Calculated properties

optB88-vdW gives Ga substituting for Ge (site 2 of 2) in SrGe3 (I4/mmm) (1 in 24) (remark: doubtful: it includes the strain energy of another functional's geometry) a ΔE_sub of -0.09 eV.
r2SCAN gives the (100) surface of Pu2Rh2In (P4/mbm) (3.7 Å film) a density of electronic states g(E) within roughly 0.2 eV on either side of the Fermi level of 1.094 states/eV per atom, a spin polarization near EF of 50.68 % and a largest local magnetic moment (spin contribution) of 4.842 μB.
PBEsol gives the BaHOCl (010) surface (#62) (11.9-Å-thick slab) a surface energy σ of 0.28 J/m^2.
LDA predicts that the CdGe2O5 (100) surface (#2) (9.7-Å-thick slab) has a conduction band minimum below the vacuum level of 5.48 eV.
B1WC gives Be2SiGePSbAs2 (#1) a computed bandgap of 0.78 eV.
r2SCAN gives Cd incorporated on the Mg sublattice (Cd_Mg) (site 1 of 4) in Mg-In-Sn compound Mg9In2Sn (#123) (substitution level 1/36) (remark: doubtful: the k-mesh, or the interpolation on it, may be too coarse) a lattice constant a of 4.461 Å and a c-axis lattice parameter of 13.40 Å.
HSE06 gives Al2Hg3CdAg2S8 (#5) an enthalpy of formation of -0.56 eV per atom.
rev-vdW-DF2 predicts that ordered Cd0.75Hg0.25O (#47) has a cell volume per atom of 13.7 Å³ per atom.
r²SCAN-L gives a neutral vacant S site (Va_S) (site 2 of 3) in ordered SnS1.2Se0.8 (#164) (45 atoms per supercell) a computed largest energy gap near the Fermi level of 0.613 eV and a computed E_LUMO − E_HOMO of 0.613 eV. As measured, undoped SnS1.2Se0.8 (alloy, P-3m1) has a band gap of 1.71 eV (300 K, piezoreflectance).
PBEsol predicts that the PbFCl-type cerium oxychloride (100) surface (#129) (6.0-Å-thick slab) has an E_vac − EF of 2.23 eV.
PBEsol gives the Ca-Sc-Mg-Cu compound CaScMg4Cu4 (#2) a B0 of 56 GPa.
r2SCAN gives a neutral vacant Al site (Va_Al) (18-fold site) in zirconium chromium aluminum carbide ZrCrAlC (#187) (32 atoms per supercell) a density of electronic states g(E) within roughly 0.4 eV on either side of the Fermi level of 0.401 states/eV per atom, a spin polarization near EF of 12.50 %, a total spin magnetic moment of the cell of 15.55 μB and a largest local magnetic moment (spin contribution) of 2.155 μB.
PBEsol gives a neutral vacant Cr site (Va_Cr) in chromium zirconium tantalum carbide CrZr2TaC4 (#65) (32-atom cell, chemical potentials of the pure elements) a ΔEf of 4.28 eV.
r2SCAN gives a neutral vacant Zn site (Va_Zn) in rubidium potassium zinc germanide RbKZnGe (#38) (32 atoms per supercell) (remark: doubtful) a total spin magnetic moment of the cell of 0.250 μB and a largest local magnetic moment (spin contribution) of 0.029 μB.
HSE06 predicts that Te incorporated on the Si sublattice (Te_Si) in 3C-silicon carbide (#216) (substitution level 1/16) has a computed largest energy gap near the Fermi level of 2.004 eV and a computed E_LUMO − E_HOMO of 0.000 eV. In experiments on undoped SiC (3C, F-43m), the band gap is 2.2 eV (bulk).
PET-OMat-S (machine-learned potential) gives the (10-11) surface of Th-Cd compound ThCd2 (#191) (10.6-Å-thick slab) a surface energy σ of 0.82 J/m^2.
PET-OMat-S (machine-learned potential) gives the (100) surface of copper indium aluminum selenide Cu2InAlSe4 (#121) (5.7-Å-thick slab) a surface energy σ of 0.55 J/m^2.
r2SCAN gives Al incorporated on the Pt sublattice (Al_Pt) in Ba-Pt compound BaPt (#194) (6.25% Al-doped) a lattice constant a of 5.124 Å, a c-axis lattice parameter of 5.437 Å, an average of the 2 shortest interatomic distances from the doping site of 2.509 Å and an atomic volume change ΔΩ/Ω0 of 1.564 %.
r²SCAN+rVV10 gives the (010) surface of Mg-Ru-In compound MgRuIn2 (#63) (10.5-Å-thick slab) (remark: doubtful: it includes the strain energy of another functional's geometry) a surface energy σ of 0.94 J/m^2.
optPBE-vdW predicts that Cu10In5B5Se19Br (P1) (remark: doubtful: the moment doesn't fit the electron count, so bands are partly filled on this k-mesh) has a largest local magnetic moment (spin contribution) of 0.187 μB.
r2SCAN gives a neutral vacant Mg site (Va_Mg) (next to 4 Ga and 8 Mg) in Mg-Ga-Sn compound Mg6GaSn (#123) (32 atoms per supercell) an average outward displacement of the defect's nearest neighbors of -0.052 Å and a largest displacement magnitude among host-lattice atoms of 0.150 Å.
TASK predicts that an isolated sheet of molybdenum(VI) dichloride dioxide (#9) (1L) has a valence band maximum below the vacuum level of 8.70 eV.
EAM (force field) predicts that the Co-Pt-Ni compound Co4PtNi8 (#12) has a B0 of 187 GPa.
PET-OMat-S (machine-learned potential) predicts that the La-Ir-Zn compound LaIrZn (#187) has a cell volume per atom of 22.3 Å³ per atom.